Simulation summary

We ran PBEsol on a Sb atom occupying an Ag lattice site in Ag3NO3Se (space group #161) (1 in every 12 substituted) and found that its energy of substitution is 0.46 eV. When HfIr8 (space group I4/mmm) is calculated with PBEsol, the density of states within about 0.2 eV of the Fermi energy is 1.110 states/eV per atom, the shear modulus (VRH average) is 196.6 GPa, the VRH Young's modulus is 495.2 GPa, the elastic constant C11 is 625.4 GPa, the elastic constant C12 is 148.7 GPa and the elastic constant C13 is 251.7 GPa. When Ba3MoO6 (space group #12) is calculated with r2SCAN+D3(BJ), the volume per atom is 16.7 Å³ per atom. We ran HISS+SOC on the (100) face of CsHO (space group #62) (d_slab = 6.6 Å) and found that its electron affinity is 0.63 eV. When Cd at a substitutional site (site 1 of 2) in Zn (space group #166) (dopant: Cd, 3.7%) is calculated with r2SCAN+SOC (remark: doubtful: the result may owe much to the strain of another method's geometry), the density of states within about 0.4 eV of the Fermi energy is 0.191 states/eV per atom. We ran PET-OMat-S (machine-learned potential) on Mn4RhCo3 (space group #139) and found that its shear modulus (VRH average) is 83.67 GPa, its VRH Young's modulus is 219.2 GPa, its elastic constant C11 is 318.1 GPa, its elastic constant C12 is 102.4 GPa, its elastic constant C13 is 154.0 GPa and its elastic constant C33 is 273.9 GPa. When a neutral vacancy on the Sc sublattice in Y2ScCu3 (space group #123) (24-atom simulation cell) is calculated with r2SCAN, the density of states within about 0.4 eV of the Fermi energy is 0.702 states/eV per atom. We ran HSE03+SOC on a neutral vacancy on the Al sublattice (next to 8 Al, 3 Ti and 1 W) in TiNbWAl9 (space group #8) (36-atom simulation cell) and found that its density of states within about 0.4 eV of the Fermi energy is 0.251 states/eV per atom. We ran HISS on RbAg3Br6 (space group #1) and found that its theoretical largest gap near EF is 2.842 eV and its theoretical ε(lowest unoccupied) − ε(highest occupied) is 0.846 eV. When the (101) face of NiAuIn4 (space group #123) (d_slab = 3.7 Å) is calculated with HSE12, the E_vac − EF is 3.94 eV. We ran PBEsol on CsGdCdSe3 (space group #63) and found that its cell length a is 4.255 Å, its length of lattice vector b is 15.84 Å and its unit-cell edge length c is 11.04 Å. When it is measured, a = 4.278, b = 15.832, c = 11.155 Å (153 K, diffraction, on the paper's own axes). We ran PET-MAD-S 1.6+D3(BJ) (machine-learned potential) on the (100) face of CdZn2SSe2 (space group #119) (d_slab = 4.0 Å) and found that its E_surf is 0.48 J m⁻².